{"compound": "ZrTiPb2", "space_group": "Pmma", "system": "W substituting for Ti, 25% W", "method": "LDA", "lattice parameter a [angstrom]": 8.370, "cell parameter along the b axis [angstrom]": 4.046, "c-axis lattice parameter [angstrom]": 5.041, "mean distance between the dopant and its 12 nearest neighbours [angstrom]": 3.137, "volumetric strain based on volume per atom [%]": -0.586}
{"compound": "LaZr3Si4", "space_group": "Pm", "system": "Nb substituting for Zr (site 2 of 3), under -0.75% of biaxial strain in the (001) plane (on the ordered crystal's own axes), 16.7% Nb", "method": "PBE", "lattice parameter a [angstrom]": 5.474, "cell parameter along the b axis [angstrom]": 3.797, "c-axis lattice parameter [angstrom]": 7.410, "mean distance between the dopant and its 7 nearest neighbours [angstrom]": 2.768, "volumetric strain based on volume per atom [%]": -1.320}
{"compound": "zinc telluride", "space_group": "R3m, rhombohedral", "system": "substitutional chlorine impurity at the tellurium site (Cl_Te), under +2% of biaxial strain in the (111) plane, 25% Cl", "method": "PBE", "lattice parameter a [angstrom]": 4.458, "c-axis lattice parameter [angstrom]": 10.45, "mean distance between the dopant and its 4 nearest neighbours [angstrom]": 2.697, "volumetric strain based on volume per atom [%]": -0.861}
{"compound": "IrCuAl₂", "space_group": "Cmme, orthorhombic", "method": "PBE", "lattice parameter a [angstrom]": 5.114, "cell parameter along the b axis [angstrom]": 8.126, "c-axis lattice parameter [angstrom]": 5.248, "experimental value": "a = 5.065 Å (X-ray powder diffraction, on the paper's own axes)"}
{"compound": "4H-silicon carbide", "system": "substitutional boron impurity at the carbon site (B_C) (site 1 of 2), 1 in 16", "method": "PBEsol", "lattice parameter a [angstrom]": 3.087, "c-axis lattice parameter [angstrom]": 10.17, "mean distance between the dopant and its 4 nearest neighbours [angstrom]": 1.948, "volumetric strain based on volume per atom [%]": 1.373}
{"compound": "rutile tungsten dioxide", "system": "substitutional nitrogen impurity at the oxygen site (N_O), 6.25% N", "method": "r2SCAN", "lattice parameter a [angstrom]": 4.949, "c-axis lattice parameter [angstrom]": 2.740, "mean distance between the dopant and its 3 nearest neighbours [angstrom]": 1.942, "volumetric strain based on volume per atom [%]": 0.812}
{"compound": "ordered In₀.₅Ga₁.₅O₃", "space_group": "Cm, monoclinic", "method": "r2SCAN", "lattice parameter a [angstrom]": 12.58, "cell parameter along the b axis [angstrom]": 3.132, "c-axis lattice parameter [angstrom]": 5.938}
{"compound": "zinc-blende aluminum nitride", "method": "PBEsol", "lattice parameter a [angstrom]": 4.376, "mass density [g/cm³]": 3.248, "mean nearest-neighbour (NN) spacing [angstrom]": 1.895, "average bond length from Al to its 4 closest atoms [angstrom]": 1.895, "experimental value": "a = 4.38 Å (zincblende, metastable polytype); AlN (hexagonal, P63mc): density 3.26 g/cm³ (theoretical)"}